According to r2SCAN, PbBeO3 [C2/m, monoclinic] has a shear modulus of 62.5 GPa and a Young's modulus of elasticity of 163 GPa.
According to r2SCAN, Li4CrS2Br3 [P-3m1, trigonal] has a V/N of 18.1 A^3/atom.
At the r2SCAN+rVV10 level, Rb3PbCr2O4 [P1, triclinic] shows a ρ of 4.60 g cm⁻³, a decomposition energy (negative if stable) of 58 meV/atom, a cohesive energy E_c of 4.15 eV/atom and a DOS(E_F) of 0.19 per eV per atom.
According to r2SCAN+rVV10, SrLaTcN4 [P21/c, monoclinic] has an enthalpy of formation of -1.12 eV/atom.
According to PBE, PdBi [R-3m, rhombohedral] has a net magnetization of 0.00 μB per atom.
According to HSE06, Sc2CF2 [P-3m1, trigonal] has a theoretical minimum direct band gap of 2.38 eV.
At the r2SCAN+rVV10 level, RuTcI6 [R3] shows an enthalpy of formation of -0.19 eV/atom.
At the r2SCAN level, Li3Bi [P63/mmc] shows a net magnetization of 0.00 μB per atom.
According to HSE06, CsGa4As3S2 [P-4m2, tetragonal] has a theoretical energy band gap of 1.62 eV.
At the PBE level, CoFeTi2O6 [R3, rhombohedral] shows a ρ of 4.88 g cm⁻³, a decomposition energy (negative if stable) of 87 meV/atom and a cohesive energy E_c of 6.08 eV/atom.
According to HSE06, KTiF4 [Cmcm, orthorhombic] has a theoretical minimum direct band gap of 3.45 eV.
According to r2SCAN+rVV10, Cs2RbBiCl6 [Fm-3m] has a ρ of 3.43 g cm⁻³, a decomposition energy (negative if stable) of 49 meV/atom and a cohesive energy E_c of 3.19 eV/atom.
According to r2SCAN, CoBeB [P3212, trigonal] has a ρ of 5.84 g cm⁻³, a cohesive energy E_c of 5.03 eV/atom and a DOS(E_F) of 0.03 per eV per atom.
According to r2SCAN+rVV10, GdMg5Bi4 [P-3m1, trigonal] (remark: the magnetic order is undecided) has a maximum local magnetic moment of 7.26 μ_B, a saturation magnetic polarisation J_s of 0.00 T, an absolute spin polarisation at the Fermi level of 0.0 % and an energy gain of the FM state over the most stable alternative spin configuration of 0.0 meV per magnetic atom.
At the r2SCAN+rVV10 level, chalcopyrite MgSnAs2 [I-42d, tetragonal] shows a V/N of 27.4 A^3/atom.
According to r2SCAN+rVV10, K2Si5S11 [P1, triclinic] has a ρ of 2.20 g cm⁻³, a decomposition energy (negative if stable) of 32 meV/atom and a cohesive energy E_c of 4.25 eV/atom.
According to r2SCAN, LiLuZrPt [F-43m, cubic] has a net magnetization of 0.00 μB per atom.
According to r2SCAN, CaAl2Se4 [P4/nbm, tetragonal] has an enthalpy of formation of -1.40 eV/atom.
At the r2SCAN level, HfNi4B [P6/mmm, hexagonal] shows a V/N of 11.3 A^3/atom.
At the PBE level, Mg3Ti2B10 [P6/mmm, hexagonal] shows a theoretical energy band gap of 0.00 eV.
According to r2SCAN+U, CsMnAlF6 [Imma] has a V/N of 15.2 A^3/atom.
According to HSE06+D3, RbVCl3 [P63/mmc, hexagonal] has a theoretical minimum direct band gap of 4.43 eV and a ρ of 3.29 g cm⁻³.
According to r2SCAN, EuYbAg2Sb2 [P3m1, trigonal] has an enthalpy of formation of -0.81 eV/atom.
At the r2SCAN level, CdCl2-type FeCl2 shows a V/N of 22.4 A^3/atom. In experiments on FeCl2 (R-3m), the volume is 21.91 Å³/atom (diffraction).
At the r2SCAN level, CuPt3O4 [Pm-3n] shows a ρ of 12.82 g cm⁻³, a decomposition energy (negative if stable) of 145 meV/atom, a cohesive energy E_c of 4.48 eV/atom and a DOS(E_F) of 0.44 per eV per atom.
At the r2SCAN level, La2NiVO6 [P21/c] shows a ρ of 6.77 g cm⁻³, a decomposition energy (negative if stable) of 24 meV/atom and a cohesive energy E_c of 6.41 eV/atom.
At the HSE06 level, TlMn3O6 [C2/m, monoclinic] shows a theoretical energy band gap of 1.95 eV.
According to r2SCAN, La4Fe3O12 [P-1, triclinic] has a theoretical energy band gap of 0.87 eV.
According to r2SCAN+rVV10, LaCrTeO6 [P-31c, trigonal] has a shear modulus of 60 GPa and a Young's modulus of elasticity of 158 GPa.
At the r2SCAN+U level, Be10Mn3O16 [P2/m, monoclinic] shows a theoretical energy band gap of 1.27 eV.
At the r2SCAN+rVV10 level, La2IrBr2 [P-3m1] shows a V/N of 30.9 A^3/atom.
At the PBE level, Ru2VSi [Fm-3m] shows a ρ of 8.94 g cm⁻³, a decomposition energy (negative if stable) of -111 meV/atom, a cohesive energy E_c of 6.42 eV/atom and a DOS(E_F) of 0.59 per eV per atom.